DFT results

crystal & space group & case & measured & method & cell volume per atom [Å3/atom] \\
\hline
BaMgIn$_3$ & I-4m2 & - & - & DFT (LDA) & 27.4 \\
AgPb$_2$As$_3$ & Cc & - & - & PET-OMat-S (machine-learned potential) & 30.9 \\
AgAlS2 & Amm2 & - & AgAlS2 (P3m1): volume = 18.14 Å³/atom (diffraction) & DFT-r2SCAN & 21.1 \\
Ni$_2$Al$_3$ & P6$_3$/mmc & at 6 GPa & - & DFT-PBEsol & 13.9 \\